Calculated properties

Compound & Symmetry & Case & observed & Theory & Remark & Cell volume per atom [Å³ per atom] \\
\hline
VCo$_{2}$Zn & P4/mmm & - & - & PET-OMat-S (machine-learned potential) & - & 11.9 \\
La$_{3}$P$_{2}$Se & C2/m & - & - & SevenNet-0 (machine-learned potential) & - & 28.1 \\
Na2TiF6 & P-31m & - & Na2TiF6 (P-3m1): volume = 13.93 Å³/atom (diffraction) & mBEEF & - & 12.7 \\
CrRh$_{2}$ & Immm & - & - & MACE-MPA-0 (machine-learned potential) & not the ground state & 13.5 \\
SrAg & Pm$\bar{3}$m & - & SrAg (Pnma): volume = 31.64 Å³/atom (diffraction) & HSE06 & - & 30.9 \\
cubic perovskite CsTaO$_{3}$ & - & - & - & SCAN+rVV10 & - & 13.8 \\
CuNiSb & P4/nmm & - & - & AM05 & - & 15.0 \\
Zr$_{3}$Zn & I4/mmm & - & - & PBEsol & - & 19.8 \\
Ir$_{2}$Cu$_{2}$Pd & R$\bar{3}$m & - & - & PBEsol & - & 13.3 \\
Mg$_{2}$AgInTe$_{4}$ & I$\bar{4}$2m & - & - & PBEsol & - & 33.2 \\
MgLa$_{2}$HfO$_{6}$ & C2/m & - & - & MACE-MPA-0 (machine-learned potential) & - & 13.4 \\
S & Cmme & at 2 GPa & S (Fddd) at ambient pressure: volume = 25.78 Å³/atom (diffraction) & HSE06+D3 & - & 22.2 \\
TaZr$_{2}$W$_{3}$C$_{3}$ & P3m1 & - & - & PET-OMat-S (machine-learned potential) & - & 14.1 \\
Pd$_{6}$FeCoAg$_{4}$ & I4/mmm & - & - & HSE12 & not the ground state & 15.6 \\
cubic BAs & F-43m & -1.5% uniaxial strain along [001] & unstrained BAs (F-43m): volume = 13.63 Å³/atom (diffraction) & PET-MAD-S 1.6 (machine-learned potential) & - & 13.6 \\
Ba$_{2}$Cd$_{2}$Au$_{4}$ZnAg & C222 & - & - & OFR2 & - & 23.9 \\